crystal & space group & system & method & volume per atom [A^3/atom] & measured \\
\hline
CdSn3Se4 & P4/mmm & - & AM05 & 25.5 & - \\
SrCaAu2Zn & Imm2 & uniaxial strain ε = -1% along [001] & PET-MAD-S 1.6 (machine-learned potential) & 24.4 & - \\
BaMgAg & P4/nmm & - & WC & 29.5 & - \\
MgCdZn2S4 & P-42m & - & SevenNet-0 (machine-learned potential) & 22.4 & - \\
Ba2ZrNbO6 & Fm-3m & under 4 GPa pressure & TM & 14.0 & - \\
Li2SrOsO6 & Fm-3m & - & HSE06 hybrid DFT & 15.1 & - \\
Au2MnZrSe4 & Fmm2 & - & HSE06 hybrid DFT & 26.7 & - \\
Al3InNP2As & Pm & - & MACE-MPA-0 (machine-learned potential) & 19.3 & - \\
strontium molybdate(VI) & P4/nbm & - & PET-MAD-S 1.6+D3(BJ) (machine-learned potential) & 14.3 & SrMoO4 (I41/a): volume = 14.71 Å³/atom (diffraction) \\
Li3PSe3S & Cm & - & HSE06 hybrid DFT & 22.1 & - \\
RbKZn2As2 & P-3m1 & - & DFT (PBEsol) & 26.6 & - \\
Mn5As & Cmmm & - & MACE-MPA-0 (machine-learned potential) & 11.5 & - \\